Simulation summary

Crystal  Space group  Case  Method  Remark  Result  experimental value
rhombohedral TiTaC2  No. 160  -  rev-vdW-DF2  -  calculated band gap 0.0 eV  -
wurtzite ZnTe  No. 186  -  GW (G₀W₀@PBE)  -  calculated smallest direct gap 1.942 eV  ZnTe (P63mc): band gap 2.3 eV (nanostructure, micro-photoluminescence of single nanowires at room temperature)
orthorhombic ordered Sn0.125Si0.375Ge0.5  No. 25  under biaxial strain of -4.5% in the (001) plane  r²SCAN  -  lattice constant a 3.834 Å; lattice constant b 7.683 Å; lattice constant c 5.868 Å; density 4.740 g/cm³; mean distance to the nearest neighbour 2.382 Å; shortest distance from Sn to its first shell of neighbours 2.557 Å  -
HfTa2NbN4  Cmmm  -  PET-MAD-S 1.6 (machine-learned potential)  -  volume 11 Å³/atom  -
rhombohedral BaTiO3  R3m  -3.6% uniaxial strain along [1-100]  PBE  -  calculated band gap 2.4 eV  unstrained BaTiO3 (tetragonal, P4mm): band gap 3.2 eV (approximate)
orthorhombic NbTa5IrPt  No. 25  under biaxial strain of -1% in the (100) plane  LAK  -  density of states within about 0.2 eV of the Fermi level 0.670 states/eV per atom  -
ReO3-type WO3  -  -  GW (G₀W₀@PBE)  -  calculated smallest direct gap 2.024 eV  WO3 (P21/c): smallest direct gap 3.5 eV (direct optical gap, photoelectrochemical)
monoclinic ordered As2S1.5Se1.5  No. 8  under biaxial strain of -2.25% in the (100) plane  PBE+D3(BJ)  -  lattice constant a 13.25 Å; lattice constant b 3.580 Å; lattice constant c 8.905 Å; density 4.995 g/cm³; mean distance to the nearest neighbour 2.449 Å; shortest distance from As to its first shell of neighbours 2.309 Å  unstrained As2S1.5Se1.5 (amorphous): density 3.92 g/cm³
monoclinic Cr2F5  No. 15  AFM, alternating (001) planes  HSE03  -  calculated band gap 2.5 eV  -
orthorhombic Ca3Y3Sn2  No. 47  lattice parameters set to Ca3La3Sn2 values  PBE  -  density of states within about 0.2 eV of the Fermi level 1.090 states/eV per atom  -
W2SSe3  P-3m1  P-3m1 order with 20% unlike pairs  r2SCAN+rVV10  -  calculated band gap 0.8 eV  -
monoclinic HfTa3O8  No. 12  -  WC  -  density of states within about 0.4 eV of the Fermi level 0.429 states/eV per atom  -
rhombohedral ordered Sc0.5In0.5N  No. 166  -  PBEsol  -  mean electron effective mass 0.70 m_e  -
rhombohedral ordered InSe0.75S0.25  No. 160  4 GPa  PBE+D3(BJ)  -  volume 26 Å³/atom  -
cubic Ca3In  No. 225  under biaxial strain of +2% in the (001) plane  r²SCAN  -  density 2.943 g/cm³; mean distance to the nearest neighbour 3.507 Å; shortest distance from Ca to its first shell of neighbours 3.507 Å; longest distance from Ca to its first shell of neighbours 3.507 Å; strain normal to the (001) plane -2.245 %  -
orthorhombic Sn2FeNbO6  No. 25  -1.6% axial strain in the [010] direction  rev-vdW-DF2  -  net magnetic moment 0.5 μB/atom  -
TiSiC2  P3m1  -1% uniaxial strain along [0001]  PBE  -  mean transverse strain 0.243 %  -
trigonal TiSnSSe3  No. 156  -  PBE+D3(BJ)  -  lattice constant a 3.652 Å; lattice constant c 11.77 Å; density 5.321 g/cm³; mean distance to the nearest neighbour 2.592 Å  -
monoclinic Pb3ZrTi2O9  No. 6  -  PBEsol  doubtful  hole mass (harmonic mean over directions) 0.516 m_e  -
PbSi2  I-4m2  -  PBE  -  volume 27 Å³/atom  -
CoCu3  Cmmm  -  LAK  -  net magnetic moment 0.5 μB/atom  -
rhombohedral ordered GeTe0.25Se0.75  No. 160  -  PET-OMAD-S (machine-learned potential)  -  lowest optical phonon at the zone centre (negative if imaginary) 55.78 cm⁻¹  -
monoclinic Pt3Cd3Sn2  No. 6  -  PBEsol  -  volume 19 Å³/atom  -
rhombohedral Co3InSnS2  No. 166  strained +2.25% in shear between [11-20] and [0001]  PBE  -  mean distance to the nearest neighbour 2.311 Å; shortest distance from S to its first shell of neighbours 2.159 Å; longest distance from S to its first shell of neighbours 2.173 Å  -